Simulation summary

We ran DFT (r2SCAN) on P substituting for S (site 1 of 3) in LiBa2AlS4 (P21/m) (1 in 16) and found that its substitution energy is 3.0 eV.
When Nb substituting for Si in orthorhombic BeSiN2 (Pna21) (1 in 8) is calculated with DFT-PBEsol (remark: doubtful: two programs disagree under PBEsol), the largest spin moment on one atom is 0.432 μB.
When Ca substituting for Mg in MgPdF6 (R-3) (1 in 4) is calculated with r²SCANh, the theoretical widest gap near the Fermi level is 3.407 eV and the theoretical gap between filled and empty levels is 3.407 eV.
We ran DFT (r2SCAN) on In6TeSe3S4 (No. 1) and found that its formation energy is -0.6 eV per atom.
We ran TM on a (10-11) slab of vanadium metal (No. 229) (10.2 Å film) and found that its density of states within about 0.2 eV of the Fermi level is 1.617 states/eV per atom.
When a (010) slab of Pd8GaTe2 (No. 2) (12.0 Å film) is calculated with rev-vdW-DF2, the density of states within about 0.2 eV of the Fermi level is 0.534 states/eV per atom.
When Sc2ZrTaNi8Ga4 (No. 44) is calculated with BEEF-vdW, the theoretical band gap is 0.0 eV.
We ran DFT (LDA) on a (010) slab of InAl3P3As (No. 8) (6.0 Å film) and found that its ionization energy is 5.6 eV.
When Ta2WMo6 (No. 12) is calculated with DFT-PBEsol, the formation energy is -0.1 eV per atom.
When SrPt2Zn3 (No. 191) is calculated with TM, the density of states within about 0.4 eV of the Fermi level is 0.377 states/eV per atom.
When a (11-20) slab of Zr2TaSiC4 (No. 156) (6.8 Å film) is calculated with hybrid DFT (HSE06), the theoretical band gap is 0.4 eV.
We ran DFT-PBEsol on a neutral Mo monovacancy (6-fold site) in Mo10Si5P (No. 5) (32-atom cell, from the pure elements) and found that its formation energy is 1.2 eV.
When a (11-20)-cut slab of Fe3CoNi (about 7 Å thick, with Mn for the outermost Fe) is calculated with DFT (r2SCAN), the work function is 3.9 eV.
When a (100) slab of K2CdSnS4 (No. 5) (17.7 Å film) is calculated with MACE-MPA-0 (machine-learned potential), the surface energy is 0.2 J/m².
We ran N12 on V2CuNi (No. 12) (remark: doubtful: it includes the strain energy of another functional's geometry) and found that its energy of mixing from VNi and VCu in the Pmma structure is 14.69 meV/atom.
We ran hybrid DFT (HSE06) on a (100) slab of BaIrNiSi2 (No. 119) (8.0 Å film) and found that its theoretical band gap is 0.0 eV.
We ran DFT (r2SCAN) on YCuP (No. 109) and found that its formation energy is -1.2 eV per atom.
Measurements on undoped GaP (cubic, F-43m) find a band gap of 2.26 eV (300 K). We ran DFT-PBEsol on a neutral Ga monovacancy in gallium(III) phosphide (No. 166) (28-atom cell) and found that its theoretical widest gap near the Fermi level is 0.215 eV and its theoretical gap between filled and empty levels is 0.000 eV.
When a (001) slab of FePt2Ni6 (No. 12) (21.6 Å film) is calculated with DFT (r2SCAN), the theoretical band gap is 0.0 eV.
When MgNiZn11 (No. 2) is calculated with optB88-vdW, the density of states within about 0.4 eV of the Fermi level is 0.318 states/eV per atom.
We ran r²SCAN+rVV10 on TaMoSi (No. 189) and found that its density of states within about 0.4 eV of the Fermi level is 0.353 states/eV per atom.
We ran DFT-PBEsol on a (110) slab of Rh2ZnB (No. 63) (13.9 Å film) and found that its work function is 4.4 eV.
In experiments on Cs2ZrCl6 (Fm-3m), the optical gap is 4.77 eV (nanostructure, UV-visible absorption onset). We ran HSEsol on a (111) slab of cesium hexachlorozirconate (No. 225) (12.0 Å film) and found that its theoretical band gap is 5.1 eV.
When Sc4In2Al2ON7 (No. 8) (close pair) is calculated with hybrid DFT (HSE06) (remark: doubtful: it includes the strain energy of another functional's geometry), the interaction energy of the pair (negative for attraction) is 0.352 eV.